Calculated properties

Mg3CuO4 in Pm-3m by DFT (PBEsol) → D(E) averaged from about 0.2 eV below to about 0.2 eV above EF 0.172 states/eV per atom
InGa5P6 in Cm by GFN1-xTB (tight binding) → lowest optical-branch frequency at the BZ center (negative for an imaginary mode) 52.37 cm^-1
Sn2CrWTe6, sheet, on the lattice of Ge2CrWTe6 by DFT (PBE) → workfunction 4.39 eV
BaAl2SnO6 in P4/mmm by DFT (PBE) → V/N 11.1 Å3/atom
VWO5 in Pmm2 by DFT (r2SCAN) → D(E) averaged from about 0.4 eV below to about 0.4 eV above EF 0.188 states/eV per atom, spin polarisation near the Fermi level 31.77 %, largest atomic spin magnetic moment 0.639 μ_B
Sc2Co2N3Cl3 in P-6m2 by SevenNet-l3i5 (machine-learned potential) (remark: not the ground state) → lowest optical-branch frequency at the BZ center (negative for an imaginary mode) -152.6 cm^-1
TiMo3S4Se4 in Pmm2, ε_biax = +2% in the (010) plane by rev-vdW-DF2 (remark: doubtful: the average over energy may be far from the value at the Fermi level itself, and can even change the other way) → D(E) averaged from about 0.4 eV below to about 0.4 eV above EF 0.351 states/eV per atom
YAl3O6 in R3 by SevenNet-l3i5+D3(BJ) (machine-learned potential) → single-crystal elastic constant C44 95.16 GPa, Hill-averaged Poisson ratio 0.276, longitudinal wave velocity of the polycrystalline aggregate 8.412 km s⁻¹, S-wave velocity of the polycrystalline material 4.681 km s⁻¹, θD from the mean sound velocity 727.9 K
CsCl-type CaHg by PBE+D3 → single-crystal elastic constant C44 28.84 GPa, Hill-averaged Poisson ratio 0.255, longitudinal wave velocity of the polycrystalline aggregate 3.062 km s⁻¹, S-wave velocity of the polycrystalline material 1.756 km s⁻¹, θD from the mean sound velocity 194.8 K
TiTaGe2Si2 in C2 by revPBE → D(E) averaged from about 0.2 eV below to about 0.2 eV above EF 0.283 states/eV per atom
Tl5VF9 in Pmc2_1 by PBE+U → net magnetic moment μ 0.07 μB/atom
VSnS4 in P2/m by PBE+D3(BJ) → a 5.414 Å, unit cell dimension b 3.446 Å, lattice parameter c 6.267 Å, density 4.231 g/cm3, mean NN distance 2.411 Å, β (conventional cell) 90.69 °
PtAuNiAl in Pmmm, at 9 GPa by DFT (PBEsol) → computed electronic band gap 0.00 eV
TaWS4 in P-6m2, ε_biax = -1% in the (0001) plane by PBE+D3(BJ) → a 3.194 Å, lattice parameter c 12.06 Å, density 7.684 g/cm3, mean NN distance 2.429 Å, distance from sulfur to the closest atom in its first coordination shell 2.414 Å, maximum first-shell S–neighbour separation r_max 2.443 Å
Al3P2As in Cm by GFN1-xTB (tight binding) → energy relative to the ordered Imm2 structure 2.820 meV atom⁻¹
C40 chromium disilicide, at 3 GPa by PET-OMAD-S (machine-learned potential) (remark: without LO-TO splitting) → maximum zone-center phonon frequency (no LO-TO splitting) 478 cm^-1 [observed: CrSi2 (P6422) at ambient pressure: highest zone-centre phonon 456 cm⁻¹ (single crystal, 295 K, circularly polarised Raman)]